Computed values

## (100) tetragonal PdHf2Ge2 surface (space group P4/mbm, No. 127), film 6.5 angstroms in thickness
HSE results
remark: doubtful: it includes the strain energy of another functional's geometry
surface energy σ: 1.86 J m⁻²

## cubic Fe9S8 (space group Fm-3m, No. 225)
HSE results
calculated bandgap energy: 0.00 eV

## monoclinic Al2GaScN4 (space group Pm, No. 6)
PET-OMat-S+D3(BJ) (machine-learned potential) results
ΔEf: -1.33 eV per atom

## tetragonal LaVO4 (space group I41/amd), Au substituting for V, 1 in 6
r²SCAN+D3(BJ) results
remark: doubtful
calculated largest energy gap near the Fermi level: 1.267 eV
expt.: undoped LaVO4 (monoclinic monazite, P21/c): band gap = 3.4 eV (powder, 300 K, diffuse reflectance)

## (110) tetragonal CaSrO2 surface (space group P4/mmm, No. 123), film 17.4 angstroms in thickness
r²SCAN results
surface energy σ: 0.61 J m⁻²

## W2S3Te, Se_S defect (site 2 of 3) in a sheet, 4.17% Se doping
GGA-PBEsol results
remark: doubtful
valence band maximum below the vacuum level: 5.87 eV

## monoclinic In3Ni7 (space group C2/m, No. 12)
GGA-PBEsol results
ΔEf: -0.07 eV per atom

## Ta4Ti3C7 (space group R3m), Hf substituting for Ti (site 2 of 3), 11.1% Hf
r²SCAN+SOC results
density of states N(E) averaged over approximately EF ± 0.4 eV: 0.271 states/eV per atom

## SrO3 (space group Aea2), (010) surface, 12.9 Å film
HSE results
surface energy σ: 0.51 J m⁻²

## triclinic CsHS2O7 (space group P-1, No. 2), N_O defect (site 7 of 7), 1 out of 28
r²SCAN+rVV10 results
total magnetization of the cell: 1 μB
maximum spin magnetic moment on a single atom: 0.537 μB

## tetragonal PdPtRhNb (space group I-4m2, No. 119), Ir_Rh defect, 20% Ir doping
GGA-PBEsol results
density of states N(E) averaged over approximately EF ± 0.4 eV: 0.685 states/eV per atom

## monoclinic Zn5AuY2 (space group P21/m, No. 11), V_Zn^{×} defect (5-fold site), supercell size: 32 atoms, reference: pure elements
r²SCAN results
formation energy: 1.24 eV

## trigonal Al3In3NP5 (space group P3m1, No. 156), Hg_In defect (next to 3 N and 1 P), 16.7% Hg doping
DFT-LDA results
calculated energy of the lowest unoccupied state relative to the highest occupied state: 0.000 eV

## Mg2Sc2Pd5Pt7 (space group I-42m)
HSE results
calculated bandgap energy: 0.00 eV

## Ti3VO8 (space group Immm)
r²SCAN results
maximum spin magnetic moment on a single atom: 0.972 μB
E_mix (ref. VO2 and TiO2, both Pnnm): 16.97 meV atom⁻¹

## rhombohedral Zr2Hf2CN3 (space group R-3m, No. 166), N_C^{×} defect, supercell size: 32 atoms, reference: pure elements
PET-OMAD-S (machine-learned potential) results
formation energy: -1.84 eV

## BaSrBiF2 (space group I4mm)
GGA-PBEsol results
volume per atom: 25.2 Å³/atom

## (11-20) rhombohedral Sn2SrAs2 surface (space group R-3m, No. 166), film 4.2 angstroms in thickness
r²SCAN results
surface energy σ: 0.54 J m⁻²

## (100) tetragonal Cu2DySi2 surface (space group I4/mmm, No. 139), film 7.8 angstroms in thickness
GGA-PBEsol results
WF: 4.12 eV

## tetragonal FeRuLaP2 (space group I-4m2, No. 119), Hf_La defect, 1 out of 5
vdW-DF3-opt2 results
substitution energy E_sub: 1.96 eV

## TaNb5C6 (space group P-3m1)
r²SCAN results
density of states N(E) averaged over approximately EF ± 0.4 eV: 0.336 states/eV per atom

## tetragonal Zn2NbTi (space group P4/mmm, No. 123), H_i^{×} defect, supercell size: 32 atoms, reference: pure elements
HSE results
remark: doubtful: it includes the strain energy of another functional's geometry
formation energy: -0.46 eV

## hexagonal CuY3GeS7 (space group P63, No. 173), Cl_S defect (site 2 of 3), 1 out of 28
HSE results
lattice constant a: 9.803 Å
unit-cell parameter c: 5.917 Å
mean nearest-neighbor distance dNN of the dopant site: 2.709 Å
change in cell volume per atom: 0.878 %

## cubic SrBa4B3N6 (space group Im-3m, No. 229), Cs_Ba defect, 1 out of 8
HSE results
density of states N(E) averaged over approximately EF ± 0.4 eV: 0.344 states/eV per atom